Calculated properties

| Crystal | Symmetry | System | measured | Method | Computed smallest direct gap [eV] |
|---|---|---|---|---|---|
| Nb2O5 | Cmmm | on the lattice of Sb2O5 | unstrained Nb2O5 (orthorhombic T-phase, Pbam): band gap 3.42 eV (powder, UV-vis spectroscopy) | PBEsol | 2.079 |
| TiHfPb2O6 | P4/mmm, No. 123 | - | - | GW (G0W0 from PBEsol) | 2.945 |
| wurtzite ZnO | - | - | band gap 3.2 eV (wurtzite) | PBE0@PBE | 3.310 |
| SiO2 | P6222 | - | SiO2 (P42/mnm): optical gap 8.75 eV (single crystal, 290 K, optical absorption threshold) | PBE | 5.841 |
| hexagonal GaN | - | uniaxial strain ε = -0.5% along [0001] | unstrained GaN (hexagonal, P63mc): band gap 3.5 eV (0 K) | r2SCAN | 2.345 |
| AgLi4Cl5 | R-3m, No. 166 | uniaxial strain ε = +1% along [11-20] | - | LDA | 3.604 |
| TiSiO4 | F-43m | - | - | PBE0 | 6.746 |
| ZrSi2O6 | C222, No. 21 | uniaxial strain ε = +2% along [100] | - | LDA | 5.019 |